Calculated properties

formula  symmetry  case  experiment  functional  theoretical smallest direct gap [eV]
monoclinic Pb₂MgSnSe₄  P2/m  -  -  hybrid DFT (HSE06)  0.218
cubic Ba₂ScSbO₆  Fm-3m  -  band gap = 4.2 eV (powder, diffuse reflectance)  hybrid DFT (HSE06)  5.359
Sc3InO6  P-3m1  -  -  revM11  9.910
Pb4HgS2Se3  R3m  -  -  DD-r²SCANH  1.553
trigonal BaMg₂PAs  P3m1  -  -  hybrid DFT (HSE06)  2.399
LiSbAs2  I-42d  -  -  r²SCAN+D3(BJ)  1.001
tetragonal Al₃P₂As  P-4m2  at 2 GPa  -  DD-RSH-CAM  2.165
orthorhombic Ga₅AlP₆  C222  -  -  hybrid DFT (HSE06)  2.307
cubic Rb₂SCl₆  Fm-3m  +1% uniaxial strain along [111]  -  B1WC  3.267
tetragonal AgCuSc₂Se₄  I-42m  +1.5% uniaxial strain along [001]  -  DFT (r2SCAN)  1.537
monoclinic LiCuGa₂Se₂S₂  C2  +2.4% biaxial strain in the (010) plane  -  DFT (PBEsol)  1.166
tetragonal BaAl₂O₄  I4₁/a  -  BaAl2O4 (P63): band gap = 5.8 eV (approximate)  EV93  3.032